Computed values

crystal & space group & case & method & remark & result & expt. \\
\hline
α-Si3N4 & - & -1% isotropic strain within the (11-20) plane & GGA-PBEsol & - & electron effective mass 0.68 m_e & Si3N4 (amorphous): electron mass 0.5 m_e (film, approximate value) \\
HfZrV2Si4 & Pmm2 & - & MACE-MPA-0 (machine-learned potential) & without LO-TO splitting & highest zone-center phonon 375 cm-1 & - \\
MoSeTe & R3m & +1% isotropic strain within the (0001) plane & PET-OMat-S+D3(BJ) (machine-learned potential) & - & energy relative to the unstrained cell 2.400 meV/atom; mean in-plane stress, positive in tension 1.787 GPa & - \\
wurtzite AlP & - & - & r²SCAN & - & mean electronic relative permittivity 7.376 & AlP (F-43m): electronic permittivity 7.54 \\
ordered CdS0.75Se0.25 & P3m1 & -1.5% isotropic strain within the (0001) plane & GGA-PBE & - & volume 27 Å³/atom & - \\
D019 Ti3Ga & - & under uniaxial strain of +1.5% in the [11-20] direction & PET-MAD-S 1.6+D3(BJ) (machine-learned potential) & - & lowest optical phonon at the zone centre (negative if imaginary) 133.7 cm⁻¹ & - \\
ordered Ga0.75Al0.25N & P3m1 & +2% strain along the [0001] axis, no transverse cell relaxation & HSE06@PBE & - & computed band gap 3.2 eV & Ga0.75Al0.25N (alloy, amorphous): optical gap 4.1 eV (film, from transmission cutoff near 300 nm, UV-visible transmission) \\
As2Se3 & - & two-dimensional (2D) nanosheet, +0.8% in-plane biaxial strain & GGA-PBEsol & - & ionization potential 5.3 eV & - \\
ordered PbS0.5Se0.5 & P2/m & +2% equibiaxial strain in (010), other strain components zero & HSE06 & - & computed smallest direct gap 0.858 eV & unstrained PbS0.5Se0.5 (alloy, Fm-3m): band gap 0.33 eV (300 K) \\
4H-SiC & - & +2% isotropic strain within the (11-20) plane & GW (G₀W₀@PBE) & - & computed smallest direct gap 4.067 eV & unstrained SiC (cubic, F-43m): smallest direct gap 6.0 eV (300 K) \\
Mn3FeCu3O8 & P-1 & - & PBE+U & - & volume 11 Å³/atom & - \\
1:2 ordered perovskite Ba3MgNb2O9 & - & under an applied pressure of 10 GPa & WC & - & electron effective mass 0.67 m_e & - \\